CaPtSi3 [I4mm] was studied in PBEsol with spin–orbit coupling, where its Drude plasma frequency in the a direction equals 4.6 eV and its plasma energy along the c axis equals 4.1 eV.
Within HSE06 with spin–orbit coupling, CB electrons in cadmium hexacyanoosmate(II) [P-31m] is found to have a maximum PF/τ at 300 K of 12 ×10¹⁰ W/(m K² s), a maximum PF/τ at 600 K of 27 ×10¹⁰ W/(m K² s) and a maximum PF/τ at 900 K of 39 ×10¹⁰ W/(m K² s).
Within HSE06 with spin–orbit coupling, holes in MgNb2O6 [C2/m] is found to have a Seebeck coefficient at 600 K and a carrier concentration of 1e+18 cm⁻³ of 825 μV K⁻¹, a Seebeck coefficient at 600 K and a carrier concentration of 1e+19 cm⁻³ of 626 μV K⁻¹, a Seebeck coefficient at 600 K and a carrier concentration of 1e+20 cm⁻³ of 428 μV K⁻¹ and a Seebeck coefficient at 600 K and a carrier concentration of 1e+21 cm⁻³ of 234 μV K⁻¹.
dicopper tin trisulfide [Cc] (T = 300 K) was studied in r2SCAN, where its phonon thermal conductivity along the a axis equals 6.1 W/mK, its lattice contribution to the b-axis thermal conductivity equals 5.6 W/mK and its lattice thermal conductivity along the c axis equals 6.1 W/mK. As measured, it has a thermal conductivity of 2.38 W/(m K) (polycrystal, 94% dense, 323 K, less the electrons' part, laser flash).